DFT results

[PBEsol] LiHfIrSn (F-43m): formation enthalpy = -0.8 eV/atom
[HSE06] orthorhombic AlCuGaO4 (Imma): maximum atom-resolved spin moment = 0.803 Bohr magnetons
[PBEsol] orthorhombic ordered Mg0.8Zn0.2S0.4Se0.6 (Imm2), ε_biax = +1.5% in the (001) plane: static εr = 8
[HSE06] SrAg3Ga2 (P6/mmm): formation enthalpy = -0.2 eV/atom
[r²SCAN] cubic AlHfIrMg (F-43m), same cell size and shape as MgHfIrGa: D(E) averaged from about 0.2 eV below to about 0.2 eV above EF = 0.179 states/eV per atom, mean carrier speed at the Fermi energy = 3.129 10⁵ m/s
[PBEsol] orthorhombic Br4NaTl3 (Cmmm), under uniaxial strain of +1% in the [010] direction: cell volume per atom = 33 A^3/atom
[LDA] rhombohedral BiCa2O6Sb (R-3): cell volume per atom = 14 A^3/atom
[r²SCAN] orthorhombic Ba2IrO3 (Immm): cell volume per atom = 17 A^3/atom
[PBEsol] orthorhombic ordered Sr0.25Ba0.75S (Cmmm): static εr = 14
[r²SCAN+D3(BJ)-ATM] LaYSc2Ge2O10 (C2): calculated E_gap = 4.5 eV
[HSE06] cubic ordered Hf0.75Zr0.25O2 (P-43m): calculated Eg (direct) = 6.035 eV
[r²SCAN] rhombohedral Al3As2Bi5In4 (R3m): formation enthalpy = -0.1 eV/atom
[PET-MAD-S 1.6 (machine-learned potential)] Tl2PdHgCl6 (C2/m), +3% shear strain between [001] and [010]: strain energy Es = 0.587 meV atom⁻¹, shear stress component = 0.212 GPa
[MS-B86bl] orthorhombic PtSr2Zn (Amm2): formation enthalpy = -0.5 eV/atom
[PET-OMat-S (machine-learned potential)] NbNi2Si2 (I4/mmm): cell volume per atom = 13 A^3/atom
[PET-OMat-S (machine-learned potential)] monoclinic ordered MnS0.75Te0.25 (Cm) (remark: not the ground state): frequency of the lowest Γ-point optical mode (negative values denote imaginary frequencies) = 38.09 1/cm
[B3PW91] tetragonal GeLi2RaSe4 (I-42m): calculated E_gap = 2.8 eV
[r²SCAN] orthorhombic Al5Ru3 (Cmm2): density = 6.532 g cm⁻³, mean nearest-neighbour (NN) spacing = 2.526 Å, a-axis lattice constant = 6.219 Å, cell length b = 6.220 Å, c lattice constant = 5.759 Å, average nearest-neighbor distance at the 12-coordinate Ru site = 2.752 Å
[LDA] tetragonal ordered Ga0.8Al0.2Sb (I-4) (remark: without LO-TO splitting): ω_max(Γ) = 310 1/cm
[HSE06] monoclinic ordered LiGaSe0.5S1.5 (C2): calculated E_gap = 3.9 eV
[SCAN0] ferroelectric LiTaO3 (R3c): calculated E_gap = 6.4 eV [experiment: band gap = 4.71 eV (UV absorption edge)]
[r²SCAN] orthorhombic CPb2Si5 (Cmm2): density = 5.471 g cm⁻³, mean nearest-neighbour (NN) spacing = 2.211 Å, a-axis lattice constant = 7.243 Å, cell length b = 7.956 Å, c lattice constant = 5.971 Å, average nearest-neighbor distance at the 4-coordinate Pb site = 2.624 Å
[HSEsol] trigonal GaIn2SeTe2 (P-3m1), ε_biax = -1.5% in the (11-20) plane: calculated E_gap = 0.0 eV
[SevenNet-0 (machine-learned potential)] tetragonal Br2Sr (P4_2/mnm): cell volume per atom = 40 A^3/atom [experiment: Br2Sr (P4/n): volume = 32.22 Å³/atom (diffraction)]